DFT results

Hf2RhNiCu2Al2 in No. 115 by SG4 -> calculated bandgap energy 0.00 eV
LuCuOTe in P4/nmm by vdW-DF2 -> m_e* 0.15 mₑ
GaAl2BAs4 in No. 25 by DFT-r2SCAN (remark: without LO-TO splitting) -> highest optical phonon frequency at Γ 583 cm^-1
cubic perovskite BaZrO3, [001] axis strained uniaxially by +1% by DFT-r2SCAN (remark: without LO-TO splitting) -> highest optical phonon frequency at Γ 497 cm^-1 [measured: unstrained BaZrO3 (cubic perovskite, Pm-3m): highest zone-centre phonon = 520 cm⁻¹ (ceramic, IR spectroscopy)]
ZnIr2S4 in No. 227 by DFT-PBEsol -> lowest ω_opt(Γ) (< 0 if imaginary) 107.9 cm^-1, birefringence Δn (n_e − n_o) 0.000
Ba5Sb2P2 in No. 9 by PET-OMAD-S (machine-learned potential) -> enthalpy of formation -1.02 eV/atom
RbAlSi in No. 194 by DFT-PBEsol -> atomic volume 29.7 Å3/atom
ScIn2AlN4 in C2/m by DFT (LDA) -> atomic volume 11.0 Å3/atom